Calculations on orthorhombic NbSi₂ (Cmcm) (-1.2% biaxial strain in the (001) plane) with GGA-PBEsol yield a volume of 14.5 Å³/atom. As measured, unstrained NbSi2 (P6222) has a volume of 14.60 Å³/atom (diffraction).
With r2SCAN+rVV10, we obtain for orthorhombic MoB₂ (Pmmn) a calculated band gap of 0.00 eV. Experimentally, MoB2 (hexagonal, P6/mmm) has a band gap of 0 eV (metallic, no gap).
Calculations on cubic BiSnAg (F4̄3m) with DFT-LDA yield a volume of 25.8 Å³/atom.
With DFT-LDA, we obtain for orthorhombic Hg₄CdSTe₄ (Imm2) (remark: doubtful: it includes the strain energy of another functional's geometry) an energy of formation of -0.19 eV/atom.
With RS-DDH, we obtain for orthorhombic SnHf₂GeO₈ (C222) a calculated smallest direct gap of 5.665 eV.
With r²SCAN, we obtain for trigonal W₂ZrS₂Se₄ (P3̄m1) (remark: doubtful: it includes the strain energy of another functional's geometry) an energy of formation of -0.73 eV/atom.
With HSE, we obtain for cubic CuAgSb (F4̄3m) an energy of formation of 0.01 eV/atom.
Calculations on hexagonal Ta₃CN₂ (P6̄2m) with TM yield a volume of 11.0 Å³/atom.
With PET-OMAD-S (machine-learned potential), we obtain for ZrSnO4 (I-4m2) a volume of 14.1 Å³/atom.
With HSE, we obtain for tetragonal Zn₂CdMg₂Te₅ (I4̄m2) a volume of 32.1 Å³/atom.
Calculations on Ag3AuTeSe (R3) (-0.8% biaxial strain in the (0001) plane) with GGA-PBEsol yield an energy relative to the unstrained cell of 0.876 meV/atom and a mean in-plane stress, positive in tension of -0.773 GPa.
With GGA-PBEsol, we obtain for Ba2CdO3 (Immm) a volume of 17.8 Å³/atom.